Task: estimate the DFT (PBE) result for FeNiB2 (Amm2).
Answer: density of states N(E) averaged over approximately E_F ± 0.2 eV 0.391 states/eV per atom, mean Fermi velocity ⟨v_F⟩ 3.453 10⁵ m/s, spin polarization P close to the Fermi level 10.01 % and largest on-site spin moment 1.196 μ_B

Measurements on Co (cubic close-packed (fcc), nanocrystalline, Fm-3m) find an ordered moment of 1.8 μB (film, 21.6 nm, for Co, 300 K, SQUID magnetometry).
Q: What does DFT (PBE) give for cobalt metal (Fm3̄m)?
A: The density of states N(E) averaged over approximately E_F ± 0.2 eV is 1.124 states/eV per atom, the mean Fermi velocity ⟨v_F⟩ is 3.804 10⁵ m/s, the spin polarization P close to the Fermi level is -73.36 % and the largest on-site spin moment is 1.675 μ_B.

Q: What does DFT (PBE) give for the (100) molybdenum diarsenide surface (C2/m) (4.0-Å-thick slab)?
A: The density of states N(E) averaged over approximately E_F ± 0.2 eV is 0.657 states/eV per atom.

Task: estimate the DFT (PBEsol) result for the (100) surface of IrO2 (P42/mnm) (9.0 Å film).
Answer: density of states N(E) averaged over approximately E_F ± 0.2 eV 0.701 states/eV per atom

Task: estimate the DFT (r2SCAN) result for the (11-20) surface of MoRu (P-6m2) (8.2 Å film).
Answer: density of states N(E) averaged over approximately E_F ± 0.2 eV 0.917 states/eV per atom

Q: What does DFT (LDA) give for the (010) Ti₂Ni₂GeSi surface (P2₁/m) (5.5-Å-thick slab)?
A: The density of states N(E) averaged over approximately E_F ± 0.2 eV is 1.182 states/eV per atom.

Task: estimate the PW91 result for the (100) surface of Ni3Fe (I4/mmm) (5.2 Å film).
Answer: density of states N(E) averaged over approximately E_F ± 0.2 eV 1.163 states/eV per atom, spin polarization P close to the Fermi level -70.75 % and largest on-site spin moment 3.077 μ_B

Q: What does DFT (PBEsol) give for the (100) surface plane of Ni₂Cu₅ intermetallic (C2/m) (4.1-Å-thick slab) (remark: doubtful)?
A: The density of states N(E) averaged over approximately E_F ± 0.2 eV is 0.842 states/eV per atom.